{"compound": "C14 Fe₂Sc", "method": "vdW-DF-cx", "lattice constant a [Å]": 4.834, "lattice constant c [Å]": 7.937, "measured": "a = 4.953, c = 8.093 Å (C14 MgZn2 type, polycrystal, X-ray diffraction)"}
{"compound": "cubic silver(I) molybdate", "method": "revPBE", "lattice constant a [Å]": 9.579, "measured": "a = 9.26 Å (spinel)"}
{"compound": "CdDyCsSe₃", "space_group": "#63", "method": "r2SCAN0", "lattice constant a [Å]": 4.262, "lattice constant b [Å]": 16.104, "lattice constant c [Å]": 11.133, "measured": "a = 4.242, b = 15.827, c = 11.083 Å (153 K, diffraction, on the paper's own axes)"}
{"compound": "GaY", "space_group": "#63", "method": "r2SCAN0", "lattice constant a [Å]": 4.333, "lattice constant b [Å]": 10.836, "lattice constant c [Å]": 4.082, "measured": "a = 4.302, b = 10.86, c = 4.073 Å (on the paper's own axes)"}
{"compound": "V4O7", "space_group": "P-1", "method": "rVV10", "lattice constant a [Å]": 5.569, "lattice constant b [Å]": 6.835, "lattice constant c [Å]": 7.062, "cell angle α [degrees]": 64.46, "cell angle β [degrees]": 70.73, "cell angle γ [degrees]": 75.31, "measured": "a = 5.504 Å (four-circle X-ray diffraction, on the paper's own axes)"}
{"compound": "monoclinic indium niobate", "method": "revTPSS", "lattice constant a [Å]": 4.885, "lattice constant b [Å]": 5.809, "lattice constant c [Å]": 5.163, "cell angle β [degrees]": 91.07, "measured": "a = 4.836, b = 5.771, c = 5.144 Å (powder X-ray diffraction, on the paper's own axes)"}
{"compound": "MgFe2O4", "space_group": "Imma", "method": "rev-vdW-DF2", "lattice constant a [Å]": 5.871, "lattice constant b [Å]": 5.969, "lattice constant c [Å]": 8.282}
{"compound": "Nd3Te4", "space_group": "I-43d", "method": "revPBE", "lattice constant a [Å]": 9.618, "measured": "a = 9.43 Å (diffraction)"}